Simulation summary

Mg2Cd2ZnO5 (magnesium cadmium zinc oxide) (Cm, No. 8) | MACE-MPA-0 (machine-learned potential) | shear modulus (Hill average): 32.15 GPa | Young's modulus (Hill average): 87.07 GPa | Poisson's ratio (Hill average): 0.354 | longitudinal speed of sound in a polycrystal: 5.343 km/s | transverse speed of sound in a polycrystal: 2.540 km/s | elastic Debye temperature: 353.3 K
ZrRhGa (P-6m2) | WC | density of states within about 0.2 eV of the Fermi level: 0.742 states/eV per atom | mean Fermi velocity: 4.381 10⁵ m/s
Cr6InSi (chromium indium silicide) (Pm-3, No. 200), under biaxial strain of +2% in the (001) plane | DFT (PBEsol) | density of states within about 0.2 eV of the Fermi level: 0.644 states/eV per atom | energy relative to the unstrained cell: 12.47 meV/atom | mean in-plane stress, positive in tension: 7.906 GPa
TiAl2 intermetallic (I41/amd, No. 141), under biaxial strain of -0.75% in the (001) plane | r2SCAN meta-GGA | volume: 15.5 Å³/atom [experiment: unstrained TiAl2 (Cmmm): volume 16.09 Å³/atom (diffraction)]
NbTiCo10 intermetallic (P312, No. 149), under an applied pressure of 1.5 GPa | PBEsol+DMFT | largest lasting moment of a d shell in the paramagnet: 0.559 μB | largest instantaneous moment of a d shell: 1.733 μB | mass enhancement of the quasiparticles: 1.742
LaCuAg3Si2 (lanthanum copper silver silicide) (Amm2, No. 38), under biaxial strain of -1.5% in the (001) plane | DFT (PBEsol) | volume: 17.4 Å³/atom
InLiS (R-3m) | r2SCAN meta-GGA | volume: 23.7 Å³/atom
YAgCuCd intermetallic (F-43m, No. 216) | WC | density of states within about 0.2 eV of the Fermi level: 0.692 states/eV per atom | mean Fermi velocity: 4.960 10⁵ m/s
ordered Hf3Ge0.5Si0.5 (Pm-3, No. 200) | MS-PBEl | volume: 19.3 Å³/atom
CaZnO2 (calcium zinc oxide) (Pmmn, No. 59), under biaxial strain of -2.4% in the (001) plane | HSE06@PBE | calculated smallest direct gap: 4.835 eV
Pb4SSeTe2 (C2, No. 5) | r2SCAN meta-GGA | volume: 31.9 Å³/atom
TaWS2Te2 (P3m1, No. 156) | DFT-LDA | density of states within about 0.4 eV of the Fermi level: 0.499 states/eV per atom